{"formula": "Ruddlesden-Popper distrontium titanate", "sg": "I4/mmm, No. 139", "case": "(110) plane strained biaxially by +0.5%", "xc": "DSH", "calculated band gap [eV]": 4.7, "lab value": "unstrained Sr2TiO4 (I4/mmm): band gap 3.25 eV (powder, photoelectrochemical photocurrent spectrum)"}
{"formula": "Y2TeSeF2", "sg": "C2/m", "case": "+1% biaxial strain in the (010) plane", "xc": "HSE", "calculated band gap [eV]": 1.5}
{"formula": "copper scandium oxide", "sg": "C2/m, No. 12", "xc": "HSEsol", "calculated band gap [eV]": 3.6, "lab value": "CuScO2 (phase not stated): optical gap 3.3 eV"}
{"formula": "InAlN₂", "sg": "P3m1, No. 156", "case": "(112̄0) plane strained biaxially by -1%", "xc": "PBEsol+D3(BJ)", "calculated band gap [eV]": 1.1, "lab value": "Al0.5In0.5N (alloy, wurtzite, P63mc): optical gap 2.56 eV (film, sputtered on sapphire, degenerate n-type 10^20-10^21 cm-3, Burstein-Moss shifted)"}
{"formula": "YNiB₂", "sg": "Amm2, No. 38", "xc": "HSEsol", "calculated band gap [eV]": 0.0}
{"formula": "InGaN₂", "sg": "R3̄m, No. 166", "case": "at 6 GPa", "xc": "WC", "calculated band gap [eV]": 0.6, "lab value": "In0.5Ga0.5N (alloy, wurtzite, P63mc): band gap 1.75 eV (film, 295 K, optical absorption)"}
{"formula": "Pb₄S₃Te", "sg": "Cmmm, No. 65", "xc": "HSE", "calculated band gap [eV]": 0.6}
{"formula": "Cd₅ZnTe₄Se₂", "sg": "Cm, No. 8", "xc": "HSE", "calculated band gap [eV]": 1.4}
{"formula": "L-Mg₂NF", "case": "(110) plane strained biaxially by +2%, remaining dimensions unchanged", "xc": "HSE06@PBE", "calculated band gap [eV]": 3.3}
{"formula": "CdSiBi₂", "sg": "I4̄2d, No. 122", "case": "ε_[100] = -1%, uniaxial", "xc": "HSE", "calculated band gap [eV]": 0.0}
{"formula": "MgZn₅Te₆", "sg": "P3m1, No. 156", "xc": "TPSSh", "calculated band gap [eV]": 2.1}
{"formula": "Y₅InN₆", "sg": "P2/m, No. 10", "case": "(010) plane strained biaxially by +2.4%, remaining dimensions unchanged", "xc": "evGW0@r2SCAN", "calculated band gap [eV]": 1.3}
{"formula": "Cs₂Li₂SeTe", "sg": "P4mm, No. 99", "xc": "DD-r2SCANH", "calculated band gap [eV]": 3.8}
{"formula": "α-perfluoromethane", "sg": "C2/c, No. 15", "case": "at 2 GPa", "xc": "DD-r2SCANH", "calculated band gap [eV]": 17.3}
{"formula": "BaSrSe₂O₆", "sg": "R3̄, No. 148", "xc": "HSE", "calculated band gap [eV]": 5.7}
{"formula": "LaCo3Pd2", "sg": "Cmmm", "case": "-3% uniaxial strain along [010]", "xc": "HSE", "calculated band gap [eV]": 0.0}
{"formula": "Mg₃PtAl₃Ge₂", "sg": "P6̄2m, No. 189", "xc": "HSE", "calculated band gap [eV]": 0.0}
{"formula": "NbSnS2Se2", "sg": "P-3m1", "case": "+2.4% biaxial strain in the (0001) plane", "xc": "HSE06+D3(BJ)", "calculated band gap [eV]": 0.0}
{"formula": "α-Ti", "sg": "P63/mmc", "case": "+0.5% biaxial strain in the (10-10) plane", "xc": "HSE", "calculated band gap [eV]": 0.0, "lab value": "unstrained Ti (P63/mmc): band gap 0 eV (a metal, no gap)"}
{"formula": "CsMgAgS2", "sg": "Cmme", "xc": "HSE", "calculated band gap [eV]": 3.4}
{"formula": "Cr₃Pd₂", "sg": "Fmmm, No. 69", "xc": "HISS", "calculated band gap [eV]": 0.0}
{"formula": "indium(II) selenide", "sg": "R3̄m, No. 166", "xc": "r²SCAN", "calculated band gap [eV]": 0.8, "lab value": "InSe (phase not stated): band gap 1.3 eV (298 K, direct, bulk)"}
{"formula": "CsRb2Na3P2", "sg": "R-3m", "case": "on the lattice of CsRb2Na3As2", "xc": "PBEsol+D3", "calculated band gap [eV]": 0.2}
{"formula": "Si₄C₃Ge", "sg": "P4̄3m, No. 215", "case": "at 16 GPa", "xc": "HSE12", "calculated band gap [eV]": 0.0}
{"formula": "SnSi₂", "sg": "Imma, No. 74", "case": "(001) plane strained biaxially by -2.25%, remaining dimensions unchanged", "xc": "HSE", "calculated band gap [eV]": 0.0}
{"formula": "Nb2Si", "sg": "P-62m", "xc": "AM05", "calculated band gap [eV]": 0.0}
{"formula": "Sn₂PtS₃Se₃", "sg": "Cm, No. 8", "case": "at 3 GPa", "xc": "DD-RSH-CAM", "calculated band gap [eV]": 1.1}
{"formula": "TlAuI₂", "sg": "C2/m, No. 12", "xc": "GGA-PBEsol", "calculated band gap [eV]": 1.4}
{"formula": "Hg₇Se₄Te₃", "sg": "R3m, No. 160", "case": "fixed Pb₇Se₄Te₃ cell", "xc": "LDA", "calculated band gap [eV]": 0.0}
{"formula": "Be₂CdZnO₄", "sg": "P3m1, No. 156", "xc": "r²SCAN", "calculated band gap [eV]": 0.8}
{"formula": "Pb2TeSe6", "sg": "C2/m", "xc": "vdW-DF-cx", "calculated band gap [eV]": 0.0}
{"formula": "MgVO₃", "sg": "Cmcm, No. 63", "case": "ε_[001] = -3%, uniaxial", "xc": "GGA-PBEsol", "calculated band gap [eV]": 0.8}